At the r²SCAN level, Li<sub>2</sub>MnNiO<sub>3</sub> (space group P2<sub>1</sub>2<sub>1</sub>2<sub>1</sub>, No. 19) shows a largest spin moment on one atom of 4.330 μB. At the LDA level, Cd2HgF6 (space group C2/m) shows a volume of 13 Å³/atom. At the mBJ level, Sc<sub>2</sub>GaAl<sub>2</sub>N<sub>5</sub> (space group C2/m, No. 12) (using the Sc<sub>2</sub>InAl<sub>2</sub>N<sub>5</sub> cell parameters) shows a computed band gap of 2.0 eV. At the MACE-MPA-0 (machine-learned potential) level, Sc2RuN2O2 (space group P-6m2) shows a volume of 12 Å³/atom. According to r²SCAN, Th2BiN2 (space group I4/mmm) (at 4 GPa) has a lowest optical phonon at the zone centre (negative if imaginary) of 62.96 cm⁻¹. At the LDA level, Zn2SeTe (space group P3m1) (remark: doubtful: the gap is so narrow that the bands may be inverted) shows an electron effective mass of 0.05 m_e. At the SevenNet-l3i5 (machine-learned potential) level, Mn<sub>3</sub>Ni<sub>3</sub>AsP<sub>2</sub> (space group P-6, No. 174) (remark: not the ground state) shows a lowest optical phonon at the zone centre (negative if imaginary) of 134.0 cm⁻¹. At the revTPSS level, AlB2-type ScZn<sub>2</sub> (under 3 GPa pressure) shows a density of states within about 0.2 eV of the Fermi level of 0.684 states/eV per atom and a mean Fermi velocity of 4.832 10⁵ m/s. According to WC, A15 Nb<sub>3</sub>Pt (under 8 GPa pressure) has a density of states within about 0.2 eV of the Fermi level of 1.177 states/eV per atom. According to PBE0, ordered LiCl<sub>0.8</sub>Br<sub>0.2</sub> (space group R-3m, No. 166) has a computed smallest direct gap of 7.241 eV. Measurements on Ni3Fe (Pm-3m) find a volume of 11.14 Å³/atom (diffraction). At the EAM (force field) level, Ni3Fe (space group Pmmn) shows a volume of 11 Å³/atom. As measured, KZnF3 (Pm-3m) has a volume of 13.29 Å³/atom (diffraction). According to GGA-PBE, perovskite KZnF3 (space group Pm-3m) has a volume of 14 Å³/atom. At the PBE+D3(BJ) level, TiSnSe4 (space group P3m1) (+1.5% uniaxial strain along [0001]) shows a lattice constant a of 3.671 Å, a lattice constant c of 12.23 Å, a density of 5.611 g/cm³, a mean distance to the nearest neighbour of 2.637 Å, a shortest distance from Ti to its first shell of neighbours of 2.584 Å and a longest distance from Ti to its first shell of neighbours of 2.592 Å. According to GGA-PBEsol, HfWTi<sub>2</sub>O<sub>8</sub> (space group Pmm2, No. 25) (-1.5% equibiaxial strain in (001)) has a density of states within about 0.4 eV of the Fermi level of 0.135 states/eV per atom, an energy relative to the unstrained cell of 4.289 meV/atom and a mean in-plane stress, positive in tension of -2.670 GPa. At the GGA-PBEsol level, ordered Ta<sub>0.25</sub>Nb<sub>0.75</sub>P (space group C2, No. 5) (+1.5% equibiaxial strain in (001)) shows a longest distance from Nb to its first shell of neighbours of 2.565 Å and a strain normal to the (001) plane of -0.632 %. According to GGA-PBEsol, GeSc<sub>2</sub>Te<sub>4</sub> (space group I-4m2, No. 119) has a volume of 28 Å³/atom.